First-principles data

Ni3Sn3Sb (Cm) was studied in PET-OMat-S (machine-learned potential), where its heat of formation equals -0.23 eV per atom.
BaCaPt3O8 (R3m) was studied in DFT (LDA), where its heat of formation equals -1.64 eV per atom.
Within DFT (PBEsol), PtNi3Si4 (Cmmm) is found to have a heat of formation of -0.35 eV per atom.
the sodium lithium oxide NaLiO (P6_3/mmc, #194) was studied in optB88-vdW, where its heat of formation equals -1.73 eV per atom.
the niobium vanadium carbide Nb3VC4 (Pm-3m, #221) was studied in SevenNet-0 (machine-learned potential), where its heat of formation equals -0.43 eV per atom.
the copper fluoride Cu2F3 (R-3c, #167) was studied in revPBE (remark: doubtful: it includes the strain energy of another functional's geometry), where its heat of formation equals -1.15 eV per atom.
Within SevenNet-0 (machine-learned potential), RbCuMgF4 (P4/mmm) is found to have a heat of formation of -2.40 eV per atom.
willemite-II Si3N4 (I-43d) was studied in DFT (PBEsol), where its heat of formation equals -1.14 eV per atom. Experimentally, Si3N4 (P63) has a formation enthalpy of -828 kJ/mol (powder, 298.15 K, fluorine combustion calorimetry).
Within DFT (r2SCAN), Cr3MnGaSn (P4mm) is found to have a heat of formation of 0.35 eV per atom.
W2SeTe3 (C2/m, #12) was studied in rev-vdW-DF2, where its heat of formation equals -0.16 eV per atom.
Within DFT (PBE), the lead hafnium zirconium oxide Pb3HfZr2O9 (Cmmm, #65) (remark: doubtful: it includes the strain energy of another functional's geometry) is found to have a heat of formation of -2.53 eV per atom.
TaWS2Se2 (P-6m2, #187) was studied in PBE+D3(BJ), where its heat of formation equals -0.82 eV per atom.